DFT results

Compound  Space group  Method  Volume [Å3/atom]  experimental value
rhombohedral Pt$_4$Pd$_2$Co  R3m  EAM (force field)  14.4  -
cubic Al  Ia-3  PET-MAD-S 1.6 (machine-learned potential)  23.0  Al (Fm-3m): volume 16.41 Å³/atom (diffraction)